NbWS2Se2 [Pm, No. 6] / PBE+D3(BJ) / mean atomic volume: 19.3 Å^3/atom
cubic niobium nitride / PBE+SOC / mean atomic volume: 11.0 Å^3/atom; vs expt.: volume = 10.47 Å³/atom (diffraction)
Ta2AsP [P-6m2] / r2SCAN / mean atomic volume: 16.6 Å^3/atom
copper bismuth oxide (Bi2CuO4) [I4/mmm, No. 139] / PBEsol / mean atomic volume: 13.5 Å^3/atom; vs expt.: Bi2CuO4 (P4/ncc): volume = 14.96 Å³/atom (75 K, diffraction)
Ga6N2As3Sb [P3m1, No. 156] / PBEsol+D3 / mean atomic volume: 19.6 Å^3/atom
beta-quartz GeO2 [P6222] / PBE / mean atomic volume: 16.8 Å^3/atom; vs expt.: GeO2 (P42/mnm): volume = 9.21 Å³/atom (diffraction)
Ta6AuCu [Pm-3, No. 200] / EAM (force field) / mean atomic volume: 18.1 Å^3/atom
ZrNi4Zn [F-43m, No. 216], +1.6% biaxial strain in the (110) plane / PBEsol / mean atomic volume: 12.7 Å^3/atom
B1 rubidium fluoride / PBEsol+SOC / mean atomic volume: 22.0 Å^3/atom; vs expt.: volume = 22.43 Å³/atom (diffraction)
Ba2TiSnO6 [P4/mmm, No. 123], +0.8% biaxial strain in the (001) plane / PET-MAD-S 1.6+D3(BJ) (machine-learned potential) / mean atomic volume: 13.5 Å^3/atom
MnPd [C2/m, No. 12], at 6 GPa / PET-OMat-S (machine-learned potential) (remark: doubtful: it relaxed to a cell whose proportions differ from the given one's by over 8%) / mean atomic volume: 14.4 Å^3/atom; vs expt.: MnPd (P4/mmm) at ambient pressure: volume = 14.84 Å³/atom (diffraction)
Pb2BiNbO6 [Pmm2, No. 25] / PBEsol / mean atomic volume: 16.7 Å^3/atom
PtPdSi [F-43m, No. 216], +1.5% uniaxial strain along [001] / r2SCAN / mean atomic volume: 15.3 Å^3/atom
BaAlGaO3H2 [P-62c, No. 190] / SevenNet-0 (machine-learned potential) / mean atomic volume: 13.4 Å^3/atom
KBiZrTiO6 [Cm, No. 8] / r2SCAN / mean atomic volume: 17.0 Å^3/atom
Ag2InVO5 [P4mm, No. 99] / PET-OMAD-S (machine-learned potential) / mean atomic volume: 13.1 Å^3/atom
PtPdGeSi [Pm, No. 6], +1.6% uniaxial strain along [100] / PET-OMat-S (machine-learned potential) / mean atomic volume: 16.1 Å^3/atom
SnZnO2 [P4mm], at 4.5 GPa / rVV10 / mean atomic volume: 15.2 Å^3/atom
β-H2CoO2 / rev-vdW-DF2 / mean atomic volume: 7.7 Å^3/atom
MgSn2O3 [Cmc21, No. 36] / PBEsol / mean atomic volume: 17.0 Å^3/atom
W3MoSi8 [P2/m], +2.4% uniaxial strain along [001] / PET-OMat-S (machine-learned potential) / mean atomic volume: 13.9 Å^3/atom
TaPbSe2 [P-6m2] / SevenNet-l3i5 (machine-learned potential) / mean atomic volume: 24.8 Å^3/atom; vs expt.: volume = 23.96 Å³/atom (diffraction)
Cd3SSe2 [Cm, No. 8], -1.5% uniaxial strain along [001] / r2SCAN / mean atomic volume: 27.6 Å^3/atom
Nb2AsP [Pc, No. 7] / PET-OMat-S (machine-learned potential) / mean atomic volume: 17.0 Å^3/atom
Zr3Ti3Hg2 [R32, No. 155], +1% biaxial strain in the (10-10) plane / PET-OMat-S (machine-learned potential) / mean atomic volume: 20.1 Å^3/atom
WGeO4 [F-43m, No. 216], at 1.5 GPa / MACE-MPA-0 (machine-learned potential) / mean atomic volume: 31.2 Å^3/atom
W7Mo [P-4m2], -2% uniaxial strain along [110] / PET-MAD-S 1.6 (machine-learned potential) / mean atomic volume: 16.0 Å^3/atom
SiGe [P-3m1, No. 164] / PET-MAD-S 1.6 (machine-learned potential) / mean atomic volume: 21.4 Å^3/atom
Ta2MoReS8 [Cm, No. 8], +2.4% biaxial strain in the (100) plane / r2SCAN+D3(BJ) / mean atomic volume: 19.1 Å^3/atom
Zn3Au3Si2 [Pmmm, No. 47], at 8 GPa / PBEsol / mean atomic volume: 14.6 Å^3/atom
3C-silicon carbide, -2% biaxial strain in the (111) plane / PET-OMat-S (machine-learned potential) / mean atomic volume: 10.1 Å^3/atom; vs expt.: unstrained SiC (F-43m): volume = 10.35 Å³/atom (diffraction)
rock-salt cesium chloride [Fm-3m, No. 225] / r2SCAN / mean atomic volume: 42.9 Å^3/atom; vs expt.: volume = 43.24 Å³/atom (diffraction)